Computed values

r2SCAN gives MgNi2Ga [P4/mmm] a cell parameter a of 2.928 Å, a lattice parameter c of 5.986 Å, a volumetric mass density of 6.839 g/cm³, a mean NN distance of 2.509 Å and a shortest interatomic distance of 2.460 Å.
r2SCAN predicts that a substitutional P impurity at the N site (6-fold site) in ordered Mg₂.₅Zn₀.₅N₂ [Pmmn, orthorhombic] (1-in-16 replacement) has a cell parameter a of 6.837 Å, a unit cell dimension b of 7.111 Å, a lattice parameter c of 5.187 Å, an average nearest-neighbor distance at the 6-coordinate dopant site of 2.432 Å and a relative variation of the volume per atom of 3.842 %.
PBEsol predicts that a substitutional Ta impurity at the Sc site in BaSc₂S₃ [P3̄m1, trigonal] (1-in-8 replacement) has a cell parameter a of 3.780 Å, a lattice parameter c of 9.858 Å, an average nearest-neighbor distance at the 6-coordinate dopant site of 2.563 Å and a relative variation of the volume per atom of -1.280 %.
r2SCAN predicts that Sr₃GeN₃ [R3̄, rhombohedral] has a cell parameter a of 9.693 Å, a lattice parameter c of 9.813 Å, a volumetric mass density of 4.711 g/cm³, a mean NN distance of 2.204 Å and an average distance between Ge and its 3 nearest neighbours of 1.923 Å. As measured, it has a = 9.665 Å (single crystal, single-crystal X-ray diffraction).
r2SCAN predicts that Bi substituting for Sb in Ca2ScSbO6 [P21/c] (1 in 4) has a cell parameter a of 5.510 Å, a unit cell dimension b of 5.675 Å, a lattice parameter c of 9.627 Å, an average nearest-neighbor distance at the 6-coordinate dopant site of 2.080 Å and a relative variation of the volume per atom of 1.411 %.
PBEsol predicts that a substitutional Y impurity at the Nb site in palmierite-type Ba₃Nb₂O₈ (1-in-4 replacement) has a cell parameter a of 5.992 Å, a lattice parameter c of 21.59 Å, an average nearest-neighbor distance at the 4-coordinate dopant site of 2.075 Å and a relative variation of the volume per atom of 1.340 %.
HSE06 gives RbCl₂F [P4/mmm, tetragonal] a cell parameter a of 3.991 Å, a lattice parameter c of 7.012 Å, a volumetric mass density of 2.607 g/cm³, a mean NN distance of 2.343 Å and a shortest interatomic distance of 2.028 Å.
r2SCAN predicts that In2Al6As6BiSb [Cm] has a cell parameter a of 28.53 Å, a unit cell dimension b of 4.182 Å, a lattice parameter c of 7.236 Å, a volumetric mass density of 4.659 g/cm³, a mean NN distance of 2.517 Å and a lattice angle β of the conventional cell of 104.7 °.
r2SCAN gives Ge₈SSe₂Te₅ [P1, triclinic] (remark: doubtful: the cells may differ in a second way, such as a distortion that only some of them made, so their differences needn't come from the stated change) a cell parameter a of 4.374 Å, a unit cell dimension b of 7.045 Å and a lattice parameter c of 14.40 Å.
r2SCAN gives Sb substituting for Se in Cs2MnSe2 [Ibam] (1 in 12) (remark: not the ground state) a cell parameter a of 7.611 Å, a unit cell dimension b of 14.60 Å, a lattice parameter c of 6.819 Å, an average nearest-neighbor distance at the 2-coordinate dopant site of 2.717 Å and a relative variation of the volume per atom of 1.687 %.
r2SCAN predicts that a substitutional Y impurity at the Hf site (site 1 of 2) in Hf₄MoC₅ [R3̄m, rhombohedral] (1-in-16 replacement) (remark: doubtful: the cells may differ in a second way, such as a distortion that only some of them made, so their differences needn't come from the stated change) has a cell parameter a of 3.256 Å, a lattice parameter c of 39.77 Å, an average nearest-neighbor distance at the 6-coordinate dopant site of 2.407 Å and a relative variation of the volume per atom of 1.450 %.
r2SCAN predicts that Ca2Pt6Si3 [P31m] has a cell parameter a of 7.306 Å and a lattice parameter c of 4.175 Å.